First-principles data

Ca15Cu16FeO32 in I4/mmm was studied in r2SCAN+U, where its volume equals 12 A^3/atom.
In the lab, MoFe2B4 (Immm) shows a volume of 8.47 Å³/atom (diffraction). Within r2SCAN, MoFe2B4 in Immm is found to have a volume of 8 A^3/atom.
CaPtCu4 in P-6m2 was studied in r2SCAN, where its volume equals 15 A^3/atom.
Within r2SCAN, V2Mo2O11 in Cm is found to have a volume of 14 A^3/atom.
In experiments on CaNb2O4 (Pbcm), the volume is 12.55 Å³/atom (diffraction). Within HSE06, CaNb2O4 in Pbcn is found to have a volume of 12 A^3/atom.
Within r2SCAN+rVV10, Sc3Sb2S in P-3m1 is found to have a volume of 22 A^3/atom.
Within HSE06, Sn5Te6 in C2/m is found to have a volume of 33 A^3/atom.
Li4CrO5 in C2/c was studied in r2SCAN, where its volume equals 9 A^3/atom.
Sc6Os7Al16 in Fm-3m was studied in r2SCAN, where its volume equals 16 A^3/atom.
Within HSE06, CaLaCrMoO6 in Pc is found to have a volume of 12 A^3/atom.
Within HSE06+D3, LaSc15In16S48 in P1 is found to have a volume of 23 A^3/atom.
SrCO2 in Imm2 was studied in r2SCAN, where its volume equals 16 A^3/atom.
BeHgGe2As4 in I-4 was studied in r2SCAN, where its volume equals 22 A^3/atom.
Ta3NbSe2 in P4mm was studied in vdW-DF-cx, where its volume equals 18 A^3/atom.
WRh7 in Fm-3m was studied in r2SCAN, where its volume equals 14 A^3/atom.
CdIn2GeP4 in I-42m was studied in HSE06+D3, where its volume equals 23 A^3/atom.
Tl3Mo10O30 in C2/m was studied in r2SCAN, where its volume equals 15 A^3/atom.
Ca7Ni12TiO32 in Cm was studied in r2SCAN+U, where its volume equals 11 A^3/atom.
Within r2SCAN, Ti4CN3 in Pm-3m is found to have a volume of 10 A^3/atom.
Experimentally, CH5PO3N2 (P-1) has a volume of 9.35 Å³/atom (296 K, diffraction). CH5PO3N2 in P-1 was studied in HSE06+D3, where its volume equals 9 A^3/atom.
Within r2SCAN, Nd4ZrN5 in I4 is found to have a volume of 16 A^3/atom.
Within r2SCAN, Sr2NiO3F in I4mm is found to have a volume of 13 A^3/atom.
Within r2SCAN, Mg4Hg3Ga in P4/mmm is found to have a volume of 20 A^3/atom.
Within r2SCAN+rVV10, CsBaI3 in Pnma is found to have a volume of 48 A^3/atom.